DFT results

rutile CoF2
functional: DFT-PBEsol
highest spin magnetic moment among all atomic sites: 2.683 Bohr magnetons
experiment: ordered moment 2.57 μB (rutile, powder, for Co, neutron diffraction)

rutile-type SiO2
functional: DFT (LDA)
calculated lowest direct band-gap energy E_dir: 5.541 eV
experiment: optical gap 8.75 eV (single crystal, 290 K, optical absorption threshold)